First-principles data

crystal, symmetry, case, observed, method, volume per atom [Å3/atom]
D019 Fe3Ge, P6_3/mmc, "biaxial ε∥ = -2.4%, (0001) plane", unstrained Fe3Ge (P63/mmc): volume 12.21 Å³/atom (diffraction), GGA-PBEsol, 11.1